GaAl2In3P6 [C2/m] by GGA-PBEsol -> formation enthalpy -0.13 eV atom⁻¹
Sn3Ag [R-3m] by PET-OMat-S (machine-learned potential) -> elastic stiffness c11 77.90 GPa, elastic stiffness c12 44.49 GPa, elastic stiffness c13 42.08 GPa, elastic stiffness c33 66.58 GPa, elastic stiffness c44 25.29 GPa
ordered GeS0.4Se0.4Te0.2 [R3m] by GGA-PBEsol (remark: doubtful: it relaxed to a cell whose proportions differ from the given one's by over 8%; without LO-TO splitting) -> highest-frequency Γ mode without LO–TO splitting 246 cm⁻¹
NiGaLa2B2N2 [P-4m2] by SevenNet-0 (machine-learned potential) -> GH 55.70 GPa, Hill Young's modulus EH 149.8 GPa, elastic stiffness c11 214.7 GPa, elastic stiffness c12 137.2 GPa, elastic stiffness c13 121.7 GPa, elastic stiffness c33 259.7 GPa
AlLu3C [Pm-3m], on the lattice of Sc3AlC by HSE06 -> calculated Eg 0.00 eV
ZnPb2I6 [P-31m] by rev-vdW-DF2 (remark: doubtful) -> conduction-band effective mass 0.69 m_e
Ca2AlTaO6 [Fm-3m] by r²SCAN+D3(BJ) -> hole conductivity effective mass (directional harmonic mean) 1.137 m_e
HfSr2Te4 [Pbam] by r²SCAN -> cell volume per atom 35.3 Å^3/atom
ordered Sn0.25Ge0.75Se0.25Te0.75 [Pm] by HSE06 -> calculated direct gap Eg,dir 0.855 eV
rhombohedral NiLaO3 by HISS -> calculated Eg 0.00 eV; vs expt.: band gap 0 eV (a metal, no gap)
Al2Ir [P-62m] by MACE-MPA-0 (machine-learned potential) -> lowest zone-centre optic mode frequency (negative when imaginary) 68.07 cm⁻¹
SnSr2O4 [Cmce], at 10 GPa by AM05 -> calculated Eg 3.59 eV; vs expt.: SnSr2O4 (Cmce) at ambient pressure: optical gap 4.6 eV (roughly, at an unstated temperature, by optical absorption)